YScInN3 (space group Imm2) / PET-OMat-S (machine-learned potential) / volume: 13.1 Å^3/atom
Ti2Ag intermetallic (space group I4/mmm) / AM05 / E_form: -0.07 eV atom⁻¹ [expt.: formation enthalpy = -6.901 kJ/mol (powder, direct synthesis calorimetry)]
ruthenium iridium oxide (Ru3IrO8) (space group P2/m), [100]–[001] shear strain: +1.5% / GFN1-xTB (tight binding) / strain energy: 0.675 meV/atom / shearing stress: 1.588 GPa
HfZr2TiO8 (space group P-42m) / r²SCAN0 / theoretical minimum direct band gap: 6.225 eV
SnSi7C8 (space group R3m), +1% (0001) biaxial strain / PBE / lattice strain perpendicular to the (0001) planes: -0.211 %
ZrHfCN (space group R3m) / PBEsol / N(E) within ~0.2 eV of EF: 0.239 states/eV per atom / average vF: 8.575 10⁵ m/s
ZnSiO3 (space group C2/m), -2.25% uniaxial strain along [010] / PW91 / electron effective mass: 0.32 m_0
Hg7S2Se5 (space group R3m) / Stillinger-Weber (force field) (remark: without LO-TO splitting) / ω_max(Γ): 338 cm⁻¹
InGa3Al2N6 (space group P3m1), -0.75% biaxial strain in the (0001) plane / PET-OMAD-S+D3(BJ) (machine-learned potential) / volume: 11.4 Å^3/atom
ZrCu5 intermetallic (space group F-43m) / PBEsol / volume: 13.1 Å^3/atom
Mn3CoNi4 (space group Cmmm), -0.8% biaxial strain in the (001) plane / PBE / maximum first-shell bond length around cobalt: 2.680 Å / lattice strain perpendicular to the (001) planes: 0.729 %
ZrB2 (space group P6/mmm), on the lattice of TaB2 / PBE / N(E) within ~0.2 eV of EF: 0.101 states/eV per atom / Voigt–Reuss–Hill shear modulus: 308.4 GPa / Hill Young's modulus EH: 725.8 GPa / elastic stiffness c11: 762.0 GPa / elastic stiffness c12: 112.7 GPa / elastic stiffness c13: 243.1 GPa [expt.: unstrained ZrB2 (P6/mmm): shear modulus = 225 GPa (ceramic), Young's modulus = 489 GPa, C11 = 567.8 GPa (single crystal, 300 K), C12 = 56.9 GPa (single crystal, 300 K); unstrained ZrB2 (hexagonal, P6/mmm): C13 = 121 GPa]
scandium zinc oxide (Sc2ZnO4) (space group R3m) / SevenNet-l3i5 (machine-learned potential) / minimum optical phonon frequency ω_min at the Γ point (imaginary modes negative): 91.08 cm⁻¹
TiTa intermetallic (space group Cmmm), +3% uniaxial strain parallel to [100] / EAM (force field) / strain energy: 3.503 meV/atom / σ (uniaxial, tension positive): 2.195 GPa
sodium tantalum niobium oxide (Na2TaNbO6) (space group P4/m) / PBE / minimum optical phonon frequency ω_min at the Γ point (imaginary modes negative): -151.7 cm⁻¹
In2NSb (space group R3m), +0.75% uniaxial strain along [11-20] / r2SCAN / N(E) within ~0.2 eV of EF: 0.295 states/eV per atom / strain energy: 0.192 meV/atom / σ (uniaxial, tension positive): 0.319 GPa
zirconium nitride (Zr2N) (space group P42/mnm) / LDA (remark: doubtful: it includes the strain energy of another functional's geometry) / E_form: -1.68 eV atom⁻¹
Nb2WCN2 (space group C2) / PET-MAD-S 1.6 (machine-learned potential) (remark: without LO-TO splitting) / ω_max(Γ): 602 cm⁻¹
scandium indium nitride (ScInN2) (space group Pmn21), ε = +2.4% along [001], all other strain components zero / LDA / harmonic mean of the directional hole effective masses: 1.030 m_0 / strain energy: 4.789 meV/atom / σ (uniaxial, tension positive): 4.379 GPa
K4OI2 (space group I4/mmm), -1% biaxial strain in the (100) plane / PET-OMat-S+D3(BJ) (machine-learned potential) / volume: 33.6 Å^3/atom
CdCo4O5 (space group Cm) / PET-OMat-S (machine-learned potential) / minimum optical phonon frequency ω_min at the Γ point (imaginary modes negative): 59.58 cm⁻¹
indium gallium aluminum nitride (In6GaAlN8) (space group P3m1) / GFN1-xTB (tight binding) / volume: 16.0 Å^3/atom
tin zinc sulfide (SnZnS2) (space group P4mm), at 2 GPa / PBE+D3(BJ) / lattice parameter a: 4.751 Å / unit cell dimension c: 11.23 Å / D_calc: 4.877 g/cm3 / average nearest-neighbor distance: 2.512 Å / avg. NN distance at the S site (4 neighbors): 2.544 Å
NaHMn2O5 (space group Cm) / HSEsol (remark: not the ground state) / largest local magnetic moment (spin contribution): 2.742 Bohr magnetons
FeAsCl (space group Pmn21), at 2.5 GPa / GW (G0W0@PBE) / theoretical Eg: 0.40 eV
molybdenum tungsten selenide (MoWSe4) (space group P-3m1), ε = +2.4% along [11-20], all other strain components zero / HSE06@PBE / theoretical minimum direct band gap: 1.828 eV [expt.: unstrained MoWSe4 (alloy, P63/mmc): smallest direct gap = 1.6 eV (80 K, reflectance)]
AgTaO3 (space group Pm-3m), +1.5% biaxial strain in the (001) plane / PET-OMat-S (machine-learned potential) / volume: 13.1 Å^3/atom [expt.: unstrained AgTaO3 (R3c): volume = 12.10 Å³/atom (diffraction)]
Ag2In2Si (space group Cm), at 8 GPa / PBEsol / maximum first-shell bond length around indium: 3.066 Å / ΔV/V: -9.316 %
GeTi3O8 (space group Immm) / WC / harmonic mean of the directional hole effective masses: 1.997 m_0
scandium lutetium oxide (ScLuO3) (space group P3m1), +1.6% (0001) biaxial strain / SevenNet-l3i5+D3(BJ) (machine-learned potential) / strain energy: 5.415 meV/atom / half-trace of the in-plane stress tensor (compression negative): 4.546 GPa
Re2O4Cl5 (space group P1) / r²SCAN+rVV10 / volume: 21.3 Å^3/atom [expt.: volume = 22.82 Å³/atom (diffraction)]
Cd4TeO7 (space group F-43m) / AM05 / E_form: -0.81 eV atom⁻¹